tetragonal Ni2W3 [I4/mmm]
functional: EAM (force field)
remark: doubtful: it relaxed to a cell whose proportions differ from the given one's by over 8%; without LO-TO splitting
highest Γ-point phonon frequency: 230 cm^-1

orthorhombic NbY3O7 [Cmcm]
functional: DFT-PBE
formation energy from the elements: -3.36 eV atom⁻¹

monoclinic Ti3CN2 [C2/m]
functional: DFT-r2SCAN
atomic volume: 9.7 Å³ per atom

monoclinic SnBaP2O8 [C2/m], +2.4% uniaxial strain along [001]
functional: DFT-PBE
atomic volume: 15.2 Å³ per atom
measured: unstrained SnBaP2O8 (C2/m): volume 14.13 Å³/atom (293 K, diffraction)

tetragonal HfGeN2 [P4/nmm]
functional: DFT-PBE
formation energy from the elements: -0.64 eV atom⁻¹

trigonal ordered Cd0.5Zn0.5Te [P3m1]
functional: vdW-DF-cx
bulk modulus B: 46 GPa

orthorhombic PtIrTaW [Pmm2], at 4 GPa
functional: SevenNet-0 (machine-learned potential)
atomic volume: 15.7 Å³ per atom

tetragonal ordered Sc0.5Al0.5N [P4/mmm], +1% biaxial strain in the (110) plane
functional: DFT-PBE
E(ε) − E(0): 2.507 meV per atom
avg. in-plane stress (+ = tension): 3.998 GPa

monoclinic PtVSe4 [C2/m]
functional: RPBE
magnetic moment: 0.21 μ_B/atom

Sb2FeGaO6 [R3], -3% biaxial strain in the (0001) plane
functional: DFT-PBE
largest local spin magnetic moment μ_spin: 3.924 Bohr magnetons
E(ε) − E(0): 19.15 meV per atom
avg. in-plane stress (+ = tension): -7.834 GPa

B2 TiCo
functional: PET-OMat-S (machine-learned potential)
atomic volume: 13.3 Å³ per atom

TiNbCN [R3m]
functional: DFT-PBEsol
formation energy from the elements: -1.22 eV atom⁻¹